Computed values

We ran PBEsol on cubic HgTe (F-43m, No. 216) and found that its G_Hill is 14.02 GPa, its modulus of elasticity (Hill average) is 37.88 GPa, its energy relative to wurtzite is -9.48 meV per atom, its Poisson's ratio (Hill) is 0.351, its longitudinal sound speed in the polycrystalline material is 2.793 km s⁻¹ and its polycrystalline transverse sound velocity is 1.337 km s⁻¹. Measurements on HgTe (F-43m) find a shear modulus of 14.7 GPa, a Young's modulus of 39.4 GPa (290 K, Hill average from single-crystal stiffnesses), a Poisson's ratio of 0.344 (isotropic average of measured elastic constants) and a longitudinal speed of sound of 2.76 km/s (298 K).
We ran PET-OMat-S (machine-learned potential) on n = 3 Ruddlesden–Popper Sr4Ti3O10 ([100] axis strained by +1.6%, remaining dimensions unchanged) and found that its E_strained − E_unstrained is 2.630 meV per atom and its σ_uniaxial (tensile > 0) is 3.966 GPa.
We ran MACE-MPA-0 (machine-learned potential) on SrHfSi3O9 (P-6c2, No. 188) (remark: without LO-TO splitting) and found that its highest phonon wavenumber at q = 0 (without LO–TO splitting) is 1058 cm⁻¹.
When Sc2LaAlO6 (R3) is calculated with PBEsol0, the calculated direct band gap is 6.593 eV.
When Ni5Pd3 (I4/mmm, No. 139) is calculated with PBEsol, the total magnetic moment per atom is 0.58 μ_B/atom.
We ran LAK on a sheet of WTe2 and found that its electron affinity (EA) is 3.60 eV.
We ran PET-OMAD-S (machine-learned potential) on GePSe3 (P2_1/c, No. 14) and found that its cell volume per atom is 23.4 A^3/atom.
When ordered Hf0.5Ti0.5N (P-6m2, No. 187) is calculated with PW91, the formation energy per atom is -1.68 eV per atom.
When Ge2SiC (P3m1, No. 156) (biaxially strained by -1.5% in the (0001) plane) is calculated with RPBE (remark: doubtful), the N(E) within ~0.2 eV of E_F is 0.150 states/eV per atom.
We ran HSEsol on TiNb2N3 (P-3m1) and found that its calculated energy gap is 0.00 eV.
We ran GFN1-xTB (tight binding) on 4H-SiC (P6_3mc, No. 186) (+2% (0001) biaxial strain, out-of-plane dimension fixed) and found that its calculated energy gap is 2.43 eV. Experimentally, unstrained SiC (4H, P63mc) has a band gap of 3.26 eV (below 5 K).
We ran PBEsol on a 2D form of HfSeTe (under an in-plane biaxial strain of +6%) (remark: doubtful) and found that its IP is 5.07 eV.
When wurtzite AlP (P63mc) (+1% biaxial strain in the (0001) plane) is calculated with GFN1-xTB (tight binding), the E_strained − E_unstrained is 2.032 meV per atom and the ⟨σ_∥⟩ (tension positive) is 1.448 GPa.
We ran PBEsol on ordered Cd0.5Hg0.5S (P3m1, No. 156) (+1.5% (0001) biaxial strain, out-of-plane dimension fixed) and found that its minimum optical phonon frequency ω_min at the Γ point (imaginary modes negative) is 33.84 cm⁻¹.
We ran r²SCAN+rVV10 on BeSO4 (F-43m, No. 216) (remark: doubtful) and found that its directionally averaged hole effective mass (harmonic mean) is 1.730 m_e.
We ran r2SCAN on maricite NaMnPO4 (remark: not the ground state) and found that its largest local spin magnetic moment μ_spin is 4.185 Bohr magnetons.
When HfSnSi2O8 (I-4m2) (+1.5% shear strain between [100] and [001]) is calculated with PBE, the E_strained − E_unstrained is 0.710 meV per atom and the shearing stress is 1.379 GPa.
When a sheet of Al2SeS is calculated with r²SCAN+D3(BJ), the formation energy per atom is -0.88 eV per atom.
When ilmenite-type ZnSnO3 (R-3, No. 148) (biaxially strained by +2% in the (0001) plane) is calculated with PBEsol, the minimum optical phonon frequency ω_min at the Γ point (imaginary modes negative) is 106.1 cm⁻¹.
We ran PET-MAD-S 1.6 (machine-learned potential) on TiHfCN (P4/mmm, No. 123) (+2% (001) biaxial strain, out-of-plane dimension fixed) and found that its minimum optical phonon frequency ω_min at the Γ point (imaginary modes negative) is 190.6 cm⁻¹.
When K2WCl6 (Fm-3m, No. 225) is calculated with PBEsol, the cell volume per atom is 25.0 A^3/atom.
When MgZn3O4 (Pmm2) (-0.8% uniaxial strain along [100]) is calculated with PBE, the E_strained − E_unstrained is 0.311 meV per atom and the σ_uniaxial (tensile > 0) is -0.951 GPa.
We ran rev-vdW-DF2 on ordered NbMoS0.5Se3.5 (P3m1, No. 156) and found that its N(E) within ~0.4 eV of E_F is 0.391 states/eV per atom.
We ran PBEsol on YSc2InN4 (I-4m2, No. 119) and found that its cell length a is 4.620 angstrom, its c lattice constant is 9.225 angstrom, its mass density is 5.897 g/cm3 and its mean nearest-neighbour (NN) spacing is 2.237 angstrom.
When ScAlO3 (R3c) is calculated with GW (G₀W₀@PBE), the calculated energy gap is 7.32 eV.
We ran PBE on ordered Ta0.5Nb0.5N (Imm2, No. 44) ([001] axis strained by +3%, remaining dimensions unchanged) and found that its mean nearest-neighbour (NN) spacing is 2.244 angstrom, its shortest Nb nearest-neighbour distance is 2.246 angstrom and its first-shell Nb bond distance (max.) is 2.272 angstrom.
When PIrO3 (P4mm, No. 99) (external pressure of 5 GPa) is calculated with CHGNet 0.3.0 (machine-learned potential), the cell volume per atom is 12.4 A^3/atom.
We ran PBE0 on LaScSi2O7 (C2, No. 5) (external pressure of 8 GPa) and found that its calculated energy gap is 7.56 eV.
When ordered In0.125Ga0.625Al0.25Se (P3m1, No. 156) is calculated with HSE06@PBE, the calculated direct band gap is 1.595 eV.
When WAg (R-3m, No. 166) is calculated with EAM (force field), the cell volume per atom is 17.5 A^3/atom.
We ran PW91 on 2H-InAs (remark: doubtful) and found that its G_Hill is 23.90 GPa, its modulus of elasticity (Hill average) is 61.59 GPa, its C11 is 82.82 GPa, its C12 is 36.64 GPa, its C13 is 25.38 GPa and its C33 is 96.04 GPa. Measurements on InAs (F-43m) find a shear modulus of 29.5 GPa (isotropic average of measured elastic constants) and a Young's modulus of 76 GPa (polycrystal).
When BiScO3 (R3c, No. 161) (external pressure of 5 GPa) is calculated with PBEsol, the G_Hill is 54.34 GPa, the modulus of elasticity (Hill average) is 144.4 GPa, the C11 is 255.0 GPa, the C12 is 155.3 GPa and the C13 is 87.65 GPa.